How well do first-principles methods describe NH4Eu(SO4)2 (P21/c)?

Volume
- calculated, r2SCAN+rVV10: 10.26 Å³/atom
- measured: 10.51 Å³/atom (296 K, diffraction)